Calculated properties

1. LiMgLaPd2 (space group F222): DFT (LDA) atomic volume 19.2 Å^3/atom
2. tetragonal GeP (space group I4mm): DFT-PBEsol atomic volume 17.4 Å^3/atom; vs measured: GeP (C2/m): volume 20.75 Å³/atom (90 K, diffraction)
3. orthorhombic Au1 Cl2 Rb3 (space group Immm, No. 71): DFT-PBEsol atomic volume 36.8 Å^3/atom
4. cubic Ca1 Pt1 Sr1 Zn1 (space group F-43m, No. 216): DFT-r2SCAN atomic volume 24.2 Å^3/atom